[DFT (LDA)] monoclinic CaNi2In2 (space group C2/m), (010) surface, film thickness 11.9 Å: work function = 4.01 eV
[DFT (LDA)] Zr5AlPb2 (space group I4/mcm), (101) surface, 12.3 Å film: work function = 3.47 eV
[r2SCAN+SOC] Zr6InC (space group R-3), (11-20) surface, 4.3 Å film: work function = 3.41 eV
[HSEsol] cubic Ta (space group Im-3m), (001) surface, film thickness 8.2 Å: work function = 3.80 eV; vs lab value: work function = 4.15 eV (single crystal, (001) face)
[DFT-PBEsol] monoclinic IrSb2 (space group P21/c), (001) surface, film thickness 12.2 Å: work function = 4.54 eV
[r2SCAN+rVV10] A15 Fe, (001) surface, film thickness 9.4 Å: work function = 3.85 eV; vs lab value: Fe (Im-3m): work function = 4.4 eV ((001) face, approximate value)
[EV93] rhombohedral Sc4Pt2Ag (space group R-3m), (0001) surface, film thickness 22.2 Å: work function = 2.32 eV
[DFT-HSE06] cubic MgRuIrSn (space group F-43m), (110) surface, film thickness 8.9 Å: work function = 4.50 eV
[DFT-PBEsol] orthorhombic Co4PdNi (space group Amm2), (010) surface, film thickness 5.1 Å: work function = 4.65 eV
[DFT-r2SCAN] monoclinic HfTa2MoC4 (space group C2/m), (010) surface, film thickness 4.7 Å: work function = 4.03 eV
[r2SCAN+SOC] WRu3 (space group I4/mmm), (100) surface, 9.5 Å film: work function = 4.66 eV
[DFT-PBEsol] tetragonal PtAu4Ag4 (space group I4/mmm), (001) surface, film thickness 4.1 Å (remark: doubtful): work function = 5.05 eV
[DFT-HSE06] monoclinic ScAlGe (space group C2/m), (100) surface, film thickness 12.3 Å: work function = 3.50 eV
[GAM] hexagonal Ti4AlC2S (space group P-6m2), (11-20) surface, film thickness 7.8 Å: work function = 3.41 eV
[DFT-PBEsol] In3AsS2 (space group Immm), (001) surface, 11.9 Å film: work function = 4.41 eV
[DFT-HSE06] orthorhombic YMn4Si2 (space group Cmmm), (100) surface, film thickness 9.6 Å: work function = 4.49 eV
[DFT-HSE06] tetragonal YScAs (space group P4/nmm), (101) surface, film thickness 10.8 Å: work function = 2.76 eV
[DFT-r2SCAN] Sc2N, slab cut parallel to the (001) plane, about 7 Å thick, with gallium in place of the outermost scandium: work function = 3.01 eV
[MS0] α-YC2, (001) surface, film thickness 6.1 Å: work function = 4.08 eV
[vdW-DF-C09] rhombohedral Ti7Co6 (space group R-3m), (10-11) surface, film thickness 4.2 Å (remark: doubtful: the result may owe much to the strain of another method's geometry): work function = 3.52 eV
[DFT-PBEsol] Ir2CoZn, (110) film, about 8 Å thick, with Fe for the outermost Co: work function = 5.14 eV
[HSE06+D3(BJ)] 4Hb-TaS2 (space group P63/mmc), freestanding sheet, 2-layer slab (remark: doubtful): work function = 6.15 eV; vs lab value: TaS2 (P-3m1): work function = 5.2 eV
[DFT-r2SCAN] monoclinic Y3Co2Sn3 (space group C2/m), (010) surface, film thickness 6.5 Å: work function = 4.13 eV
[DFT-r2SCAN] trigonal PdNiAuIn2 (space group P3m1), (11-20) surface, film thickness 6.5 Å: work function = 4.46 eV